First-principles data

When N (space group C2/c) (at 2 GPa) is calculated with BEEF-vdW, the average volume per atom is 18 Å³ per atom.
When Ti2WAl2 (space group P4/mbm, no. 127) is calculated with PBEsol, the elastic tensor component C33 is 169.7 GPa, the elastic tensor component C44 is 114.6 GPa and the Hill-averaged Poisson ratio is 0.329.
When Ti3MoRu3Co (space group P4mm, no. 99) is calculated with HSE06 (remark: doubtful), the average volume per atom is 14 Å³ per atom.
We ran r2SCAN on Ba2Sr2SnS5 (space group P1) (P1 order with 56% unlike pairs) (remark: doubtful: it includes the strain energy of another functional's geometry) and found that its ΔEf is -2.0 eV per atom.
When an isolated sheet of PbFI (uniaxial strain of +2% in the sheet plane, transverse to the shortest primitive vector) is calculated with HSE06, the minimum optical phonon frequency ω_min at the Γ point (imaginary modes negative) is 21.29 cm⁻¹.
We ran TASK on B7NP3As3 (space group R3m) and found that its computed lowest direct band-gap energy E_dir is 0.238 eV.
We ran r2SCAN on Zr3Rh2PdAlIn2 (space group Amm2, no. 38) (ε_biax = +2% in the (001) plane) and found that its longest center-to-vertex distance in the Al coordination polyhedron is 3.150 Å and its lattice strain perpendicular to the (001) planes is -1.760 %.
When TaZn2 (space group Fd-3m, no. 227) is calculated with SevenNet-l3i5 (machine-learned potential), the longitudinal acoustic velocity (polycrystalline average) is 4.344 km/s, the polycrystalline transverse sound velocity is 2.182 km/s and the θD from elastic constants is 295.3 K.
We ran PET-MAD-S 1.6 (machine-learned potential) on Y4SnN5 (space group I4/m, no. 87) and found that its ΔEf is -1.5 eV per atom.
We ran M06-SX on MgRuIrSn (space group F-43m, no. 216) and found that its computed bandgap energy is 0.0 eV.
We ran r2SCAN on RbKCu2C4 (space group P-4m2, no. 115) (at p = 6 GPa) and found that its average volume per atom is 19 Å³ per atom.
When CaAgZnSi2 (space group F222, no. 22) (atomic ordering with F222 symmetry) is calculated with SevenNet-l3i5 (machine-learned potential), the ΔEf is -0.3 eV per atom.
We ran HSE06 on PbAgTeF (space group P4/nmm, no. 129) and found that its computed lowest direct band-gap energy E_dir is 2.191 eV.
When beta-Ga2Se3 (+0.5% uniaxial deformation along [010]) is calculated with r2SCAN, the strain energy Es is 0.066 meV atom⁻¹ and the longitudinal stress in uniaxial tension (+) or compression (−) is 0.243 GPa.
We ran N12 on C6H7N3O3 (space group P2_1/c, no. 14) (under biaxial strain of +1.6% in the (001) plane, other dimensions fixed) (remark: doubtful) and found that its hole conductivity effective mass (directional harmonic mean) is 6.337 m_0.
We ran AM05 on SrScS2 (space group R-3m, no. 166) and found that its D(E) averaged from about 0.4 eV below to about 0.4 eV above EF is 0.439 states/eV per atom.
When Sc5GaTe4 (space group I4/m, no. 87) (at p = 0.5 GPa) is calculated with r2SCAN, the lattice parameter a is 9.231 Å, the unit-cell parameter c is 5.796 Å, the ρ_calc is 5.412 g/cm³, the mean NN distance is 2.789 Å, the shortest center-to-vertex distance in the Ga coordination polyhedron is 2.668 Å and the longest center-to-vertex distance in the Ga coordination polyhedron is 2.898 Å.
We ran HSE06+BSE on Sr2PbB3P3O15 (space group C2, no. 5) (+3% uniaxial deformation along [100]) and found that its binding energy of the lowest Q = 0 exciton is 1.113 eV, its lowest dipole-allowed exciton energy is 5.748 eV and its index of refraction n at a wavelength of 589 nm accounting for electron-hole attraction is 1.794.
When Hf3V2In3 (space group Immm, no. 71) is calculated with MACE-MPA-0 (machine-learned potential), the minimum optical phonon frequency ω_min at the Γ point (imaginary modes negative) is -102.0 cm⁻¹.
We ran LDA on PdS (space group P63/mmc) (+2% biaxial strain in the (0001) plane) (remark: without LO-TO splitting) and found that its top zone-centre optical mode is 233 cm⁻¹. Experiment gives unstrained PdS (tetragonal PdS, P42/m) a highest zone-centre phonon of 400.1 cm⁻¹ (ceramic, 10 K, Raman scattering).
When orthorhombic CrB (shear strain of +4.5% between the [001] and [100] directions) is calculated with rev-vdW-DF2, the D(E) averaged from about 0.2 eV below to about 0.2 eV above EF is 0.674 states/eV per atom and the mean magnitude of the group velocity on the Fermi surface is 3.332 10⁵ m/s.
We ran r2SCAN on SrCuO6I (space group P312, no. 149) and found that its lattice parameter a is 5.144 Å, its unit-cell parameter c is 5.374 Å, its ρ_calc is 5.043 g/cm³ and its mean NN distance is 1.964 Å.
When Ru2CoNiSi4 (space group Cmmm, no. 65) (under biaxial strain of +1.5% in the (010) plane, other dimensions fixed) is calculated with r2SCAN, the strain energy Es is 8.060 meV atom⁻¹ and the avg. in-plane stress (+ = tension) is 7.275 GPa.
We ran PBEsol on Co2Ni3 (space group I4/mmm, no. 139) and found that its ΔEf is 0.0 eV per atom.
When ordered Ga0.625Al0.375As (space group R3m, no. 160) (+1% uniaxial deformation along [11-20]) is calculated with PBEsol, the conduction-band effective mass is 0.05 m_0.
When Eu2PBr (space group R-3m) (+2% uniaxial strain along [11-20]) is calculated with SevenNet-0 (machine-learned potential), the average volume per atom is 30 Å³ per atom. Experimentally, unstrained Eu2PBr (R-3m) has a volume of 30.39 Å³/atom (diffraction).
When Ca2MgAuN (space group P4/mmm, no. 123) is calculated with optB86b-vdW, the D(E) averaged from about 0.2 eV below to about 0.2 eV above EF is 0.542 states/eV per atom.
When Ti4CrMoNi2 (space group P4/mmm) is calculated with HSE06, the D(E) averaged from about 0.2 eV below to about 0.2 eV above EF is 0.583 states/eV per atom, the elastic tensor component C11 is 221.1 GPa, the elastic tensor component C12 is 199.1 GPa, the elastic tensor component C13 is 104.4 GPa, the elastic tensor component C33 is 296.9 GPa and the elastic tensor component C44 is -89.67 GPa.
When C18H10Br2N2O4 (space group P2_1/c, no. 14) (at p = 2 GPa) is calculated with PET-MAD-S 1.6+D3(BJ) (machine-learned potential), the average volume per atom is 10 Å³ per atom. As measured, C18H10Br2N2O4 (P21/c) at ambient pressure has a volume of 11.17 Å³/atom (298 K, diffraction).
When BaSr5O6 (space group C2/m, no. 12) is calculated with PBEsol, the ΔEf is -2.8 eV per atom.
We ran HSE06 on VSe (space group P6_3/mmc, no. 194) (ε_biax = +1% in the (0001) plane) (remark: not the ground state) and found that its average volume per atom is 20 Å³ per atom. When unstrained VSe (P63/mmc) is measured, the volume is 16.59 Å³/atom (diffraction).
When ZrTi2Si2 (space group P4/mbm, no. 127) (-1% uniaxial deformation along [001]) is calculated with r2SCAN, the average volume per atom is 16 Å³ per atom.